First-principles data

## tetragonal Cs$_{2}$TeO$_{4}$ (#139)
PBEsol results
remark: doubtful: it relaxed to a cell whose proportions differ from the given one's by over 8%
average volume per atom: 18.1 A^3/atom

## tetragonal NbCu$_{3}$ (#123)
SG4 results
average volume per atom: 13.0 A^3/atom

## orthorhombic PdF$_{4}$ (#43), under biaxial strain of +1.6% in the (001) plane
PBEsol results
average volume per atom: 12.8 A^3/atom
lab value: unstrained PdF4 (Fdd2): volume 12.57 Å³/atom (diffraction)

## monoclinic InAu$_{2}$Sb (#6), [010] axis strained uniaxially by +0.75%
PBEsol results
average volume per atom: 21.4 A^3/atom